DFT results

PET-OMAD-S (machine-learned potential) predicts that Sn₂Ni₂ScLa (space group P3̄m1, trigonal) (remark: without LO-TO splitting) has a maximum zone-center phonon frequency (no LO-TO splitting) of 221 1/cm. vdW-DF gives NiPdV (space group P6̄m2, hexagonal) a ΔHf of -0.12 eV per atom. mTASK gives Ga₃K₃S₃Te₂Se (space group P31m, trigonal) an average DOS within approximately ±0.4 eV of the Fermi level of 0.748 states/eV per atom. PBEsol gives Mg₆SSe₂Te₃ (space group Pm, monoclinic) (+2.4% equibiaxial strain in (100), other strain components zero) a lowest q = 0 optical phonon frequency ν_opt (minus sign if imaginary) of 39.95 1/cm, a mean high-frequency relative permittivity of 5.228 and an isotropically averaged refractive index n(λ → ∞) of 2.286. r2SCAN gives InCd₂AgS₄ (space group I4̄2m, tetragonal) a conduction-band effective mass of 0.14 m_0. HSE06 predicts that Nb6C2ON3 (space group Cm) (-2.4% biaxial strain in the (001) plane) has a V/N of 11.1 Å³/atom. PBEsol predicts that ZnNiBa₂As₂ (space group P6̄m2, hexagonal) has an incompressibility of 55 GPa. r2SCAN predicts that CaSr₂O₃ (space group P3̄m1, trigonal) has a V/N of 16.1 Å³/atom. PET-OMat-S (machine-learned potential) gives SnIn₂S (space group I4̄2d, tetragonal) (+0.75% (001) biaxial strain) an E(ε) − E(0) of 0.478 meV per atom and a mean biaxial stress (tension positive) of 0.314 GPa. r2SCAN gives Al₂MoNaF₆ (space group Fm3̄m, cubic) (remark: doubtful) a hole conductivity effective mass (directional harmonic mean) of 7.324 m_0. LDA gives Ti6Te3Se (space group Amm2) an average DOS within approximately ±0.4 eV of the Fermi level of 0.836 states/eV per atom. PBEsol+U predicts that WMnBaO₆ (space group P312, trigonal) (-2% strain applied along the [112̄0] axis) has a maximum atom-resolved spin moment of 3.088 Bohr magnetons. PET-OMat-S (machine-learned potential) predicts that ordered Cd₀.₂₅Hg₀.₅Zn₀.₂₅Te (space group Amm2, orthorhombic) has an incompressibility of 35 GPa. PBEsol gives ordered Al₂CS₀.₅Se₀.₅ (space group I4̄, tetragonal) a Debye temperature (elastic) of 588.4 K. M06-2X gives MoScN₃ (space group Ama2, orthorhombic) a computed smallest valence-to-conduction band gap at the same k-point of 5.041 eV. MACE-MPA-0 (machine-learned potential) gives chromous sulfide (space group P6₃/mmc, hexagonal) (remark: not the ground state) a ΔHf of -0.47 eV per atom. In experiments on CrS (α), the formation enthalpy is -155.65 kJ/mol (298 K). PET-MAD-S 1.6 (machine-learned potential) predicts that PbHgCs₂Cl₆ (space group Fm3̄m, cubic) (remark: without LO-TO splitting) has a maximum zone-center phonon frequency (no LO-TO splitting) of 276 1/cm. r2SCAN gives SiSn (space group Imm2) (-3% uniaxial strain along [001]) a distance from silicon to the furthest atom in its first coordination sphere of 2.607 angstrom and a mean strain normal to the load axis of 0.801 %. HSE06 gives Cd7Sn (space group Fm-3m) a computed energy band gap of 0.00 eV. PBEsol predicts that tin(IV) oxide (space group Pbca, orthorhombic) (+1.5% (001) biaxial strain) (remark: without LO-TO splitting) has a maximum zone-center phonon frequency (no LO-TO splitting) of 682 1/cm. As measured, unstrained SnO2 (P42/mnm) has a highest zone-centre phonon of 781 cm⁻¹ (Raman). rVV10 predicts that Si4GeSn3 (space group Pmm2) has a computed energy band gap of 0.00 eV. r2SCAN predicts that Ca4La4IrRu (space group I4/mmm) has an average DOS within approximately ±0.4 eV of the Fermi level of 0.881 states/eV per atom and an ω_max(Γ) of the simulation cell of 209.2 1/cm. PBEsol predicts that V₂ZrB₂ (space group I4/mmm, tetragonal) has a resistivity ρ at 300 K of 12.5 μΩ·cm. r²SCAN+D3(BJ) gives LaBrI₂ (space group P2₁/m, monoclinic) a hole conductivity effective mass (directional harmonic mean) of 0.729 m_0. PET-MAD-S 1.6+D3(BJ) (machine-learned potential) predicts that PoTeCl₂ (space group C2/m, monoclinic) has an incompressibility of 23 GPa. r2SCAN predicts that Ti2MoNi (space group Cmmm) has a V/N of 14.6 Å³/atom. PBEsol predicts that La2AgSn (space group Fm-3m) has an average DOS within approximately ±0.2 eV of the Fermi level of 1.014 states/eV per atom, a mean carrier speed at the Fermi energy of 2.202 10⁵ m/s, a direction-averaged ωp of 2.804 eV and a direction-averaged ρλ of 20.39 10⁻¹⁶ Ω m². HSE06 gives ZrKTe₂ (space group R3m, rhombohedral) a V/N of 31.2 Å³/atom. r2SCAN predicts that In₃SeS (space group P2/m, monoclinic) has a V/N of 26.0 Å³/atom. HSE06+D3(BJ) gives Sb₂S₂Se (space group R3̄m, rhombohedral) (at a pressure of 1.5 GPa) a computed energy band gap of 0.53 eV. When Sb2S2Se (alloy, Pnma) is measured, the band gap is 1.42 eV (film, optical transmission). evGW0@r²SCAN predicts that BAl₄Sb₅ (space group I4̄, tetragonal) has a computed energy band gap of 1.57 eV. SevenNet-l3i5 (machine-learned potential) predicts that InSc₂BN₄ (space group Pm, monoclinic) has a ΔHf of -0.81 eV per atom.